cuprite-type Ag2O / PET-MAD-S 1.6 (machine-learned potential) (remark: without LO-TO splitting) / highest zone-center phonon frequency: 542 cm-1; vs expt.: highest zone-centre phonon 540 cm⁻¹ (powder, 300 K, far-infrared absorption)
tetragonal NbN (niobium nitride) (I4_1md), -1.5% (001) biaxial strain / DFT-PBE (remark: without LO-TO splitting) / highest zone-center phonon frequency: 579 cm-1
Al4P2BiSb (Pmm2), +1.2% uniaxial strain along [010] / DFT-PBEsol / volume: 25.2 Å³/atom
orthorhombic NaZnHI2 (Pmmm) / DFT (LDA) / volume: 23.1 Å³/atom
monoclinic Co-Au-Cu compound CoAu2Cu3 (P2/m), -0.5% (001) biaxial strain / PET-OMat-S (machine-learned potential) / volume: 13.7 Å³/atom
PdAu2In3 (R3m), +1.5% biaxial strain in the (0001) plane / PET-MAD-S 1.6 (machine-learned potential) / volume: 22.4 Å³/atom
tetragonal W3MoO12 (tungsten molybdenum oxide) (P4/mmm), pressurized to 3 GPa / PET-OMat-S (machine-learned potential) / volume: 14.0 Å³/atom
trigonal GeSi2C2Sn (P3m1) / SevenNet-l3i5 (machine-learned potential) / volume: 15.6 Å³/atom
cubic ZnFe2Se4 (zinc iron selenide) (Fd-3m), AFM, alternating (001) planes / DFT-PBE / net magnetic moment: 0.04 μB/atom
GaSb (gallium antimonide), +1.5% strain applied along the [111] axis / DFT (LDA) / energy relative to the unstrained cell: 1.795 meV/atom / uniaxial stress, positive in tension: 1.496 GPa
trigonal Cd4S3Se (P3m1), pressurized to 8 GPa / DFT-PBE (remark: without LO-TO splitting) / highest zone-center phonon frequency: 326 cm-1
Cd3ZnS4 (P-43m), +1.5% shear strain between [001] and [110] / DFT-PBEsol (remark: doubtful) / static dielectric constant: 9.8